First-principles data

Within SevenNet-l3i5 (machine-learned potential), GeHfN2O in Cm is found to have a cell volume per atom of 16.0 Å^3/atom.
Within PET-MAD-S 1.6 (machine-learned potential), AlIn3Ga4As8 in P3m1 is found to have a cell volume per atom of 24.9 Å^3/atom.
Within r2SCAN+D3(BJ), Hg2TeO4 in P2/c is found to have a cell volume per atom of 18.7 Å^3/atom.
Within SevenNet-0 (machine-learned potential), Li4CuAgAu2O4 in Fmm2 is found to have a cell volume per atom of 13.1 Å^3/atom.
Within PBEsol, LiGaO2 in Pna21 is found to have a cell volume per atom of 10.8 Å^3/atom. When it is measured, the volume is 10.75 Å³/atom (diffraction).
Within PET-MAD-S 1.6 (machine-learned potential), InGa2Al3P5N in Cm is found to have a cell volume per atom of 19.3 Å^3/atom.
beta-gallium sesquioxide was studied in PET-MAD-S 1.6 (machine-learned potential), where its cell volume per atom equals 10.5 Å^3/atom. As measured, it has a volume of 10.44 Å³/atom (273 K, diffraction).
Na2Mg2SbP in Cm was studied in MACE-MPA-0 (machine-learned potential), where its cell volume per atom equals 29.2 Å^3/atom.
BaTaSbO6 in P312 was studied in PBEsol, where its cell volume per atom equals 15.7 Å^3/atom.
LaAgO2 in R-3m was studied in PBEsol, where its cell volume per atom equals 19.0 Å^3/atom.
Zn8SeS3Te4 in I-4m2 was studied in PBE+D4, where its cell volume per atom equals 24.3 Å^3/atom.
Al6As4SbP in Cm was studied in PET-OMat-S (machine-learned potential), where its cell volume per atom equals 24.1 Å^3/atom.